DFT (PBEsol) predicts that the In-Sn compound In7Sn2 (P-31m, No. 162) (under biaxial strain of +1.6% in the (11-20) plane, other dimensions fixed) (remark: without LO-TO splitting) has an ω_max(Γ) of 95 cm⁻¹. HSE06 hybrid DFT gives LiHfCu4 (F-43m) (remark: without LO-TO splitting) an ω_max(Γ) of 357 cm⁻¹. r2SCAN meta-GGA predicts that L21 Rh2CuSn has a volume of 14.6 Å³/atom. In the lab, it shows a volume of 14.51 Å³/atom (diffraction). PET-MAD-S 1.6 (machine-learned potential) predicts that MgZnO2 (P3m1) has a volume of 11.8 Å³/atom. DFT-LDA predicts that AlGaPBi (Cc) has a calculated bandgap of 0.69 eV. r2SCAN meta-GGA gives AgCuCdSnS4 (I-4) a lowest optical phonon frequency at Γ (imaginary shown as negative) of 44.31 cm⁻¹, a lattice thermal conductivity (κxx + κyy + κzz)/3 at 300 K of 2.146 W/m-K, a lattice thermal conductivity perpendicular to the c axis at 300 K of 2.270 W/m-K, a phonon thermal conductivity along the c-axis at 300 K of 1.897 W/m-K and a directionally averaged lattice thermal conductivity at 300 K without isotope scattering of 2.158 W/m-K. r2SCAN meta-GGA predicts that the calcium vanadium oxide Ca2V2O7 (P-1, No. 2) (uniaxial strain ε = +1.5% along [010]) has a lattice parameter along the a axis of 6.655 angstrom, a b-axis lattice constant of 7.048 angstrom, a unit-cell edge length c of 7.014 angstrom, a theoretical density of 3.341 g/cm3, an average nearest-neighbor distance of 1.824 angstrom and a distance from vanadium to the closest atom in its first coordination shell of 1.659 angstrom. Experiment gives Ca2V2O7 (P-1) a = 6.668, b = 6.923, c = 7.018 Å (powder XRD, on the paper's own axes). SOGGA predicts that Ta3Co (P4/mmm) has a calculated bandgap of 0.00 eV.